DFT results

## Ba2Pd6GaAl intermetallic (space group R-3), (11-20) surface, 13.3 Å film
HISS results
calculated band gap Eg: 0.00 eV

## MoCo2Pt intermetallic, (100) slab, about 7 Å thick, with Ni for the outermost Co
DFT (LDA) results
calculated band gap Eg: 0.00 eV

## scandium(III) sulfide(010) (space group C2/c), 5.4 Å film
WC results
calculated band gap Eg: 1.80 eV
observed: bulk Sc2S3 (Fddd): band gap 2.53 eV (powder, diffuse reflection spectroscopy)

## SnAt2 (space group P63mc), sheet, 3 layers
N12-SX results
calculated band gap Eg: 1.82 eV

## K4SnPbSe2Te2 (space group Pm)
r2SCAN+D3(BJ) results
calculated band gap Eg: 1.17 eV

## YZrZn2 intermetallic (space group Fm-3m), (110) surface, 9.6 Å film
hybrid DFT (HSE06) results
calculated band gap Eg: 0.00 eV

## PbCd2Se3 (space group C2/c), (010) surface, 18.5 Å film
r2SCAN+rVV10 results
calculated band gap Eg: 0.67 eV

## Sc4AsS3(100) (space group I4/mmm), 13.1 Å film
hybrid DFT (HSE06) results
calculated band gap Eg: 0.00 eV

## BaSrSbI (space group R3m), (11-20) surface, 4.9 Å film
hybrid DFT (HSE06) results
calculated band gap Eg: 1.83 eV

## calcium magnesium phosphide (CaMg5P4) (space group P-3m1), (11-20) surface, 4.2 Å film
HSE12s results
calculated band gap Eg: 2.01 eV

## gadolinium iron boride (GdFe2B2) (space group I4/mmm), (100) surface, 7.2 Å film
DFT (r2SCAN) results
calculated band gap Eg: 0.00 eV

## palladium iridium telluride (PdIrTe3) (space group Cmc21), (010) surface, 10.4 Å film
hybrid DFT (HSE06) results
calculated band gap Eg: 0.00 eV

## CaAuAl (space group P4/nmm), (100) surface, 6.4 Å film
hybrid DFT (HSE06) results
calculated band gap Eg: 0.00 eV

## titanium tin platinum selenide (TiSnPtSe6) (space group P312)
DFT (r2SCAN) results
calculated band gap Eg: 0.39 eV

## scandium titanium arsenide (Sc5TiAs6) (space group C2/m), (010) surface, 17.0 Å film
BEEF-vdW results
calculated band gap Eg: 0.00 eV

## cesium sodium lithium bromide (Cs2NaLi2Br5) (space group C2/m)
r2SCAN0 results
calculated band gap Eg: 6.65 eV

## Mg3RhGa2 intermetallic (space group Immm), (001) surface, 7.7 Å film
HISS results
calculated band gap Eg: 0.00 eV

## nickel monosilicide (space group Pmmn)
hybrid DFT (HSE06) results
calculated band gap Eg: 0.00 eV
observed: NiSi (Pnma): band gap 0 eV (a metal, no gap)

## YMnFeGe2 (space group I-4m2), (100) surface, 3.9 Å film
hybrid DFT (HSE06) results
calculated band gap Eg: 0.00 eV

## ordered HfS1.5Se0.5 (space group Pm), two-dimensional (2D) nanosheet, 2 layers
HSE06+D3 results
calculated band gap Eg: 1.62 eV

## CdGeTeO6(11-20) (space group P312), 10.1 Å film
HISS results
calculated band gap Eg: 3.36 eV

## LiAgScAlSe4 (space group I-4)
r2SCANh results
calculated band gap Eg: 3.02 eV

## lanthanum aluminum silicide (La2AlSi) (space group P21/m), (100) surface, 17.5 Å film
r2SCAN+D4 results
calculated band gap Eg: 0.00 eV

## Ga4TeSe2S (space group P2/m)
GW (G0W0 from r2SCAN) results
calculated band gap Eg: 2.06 eV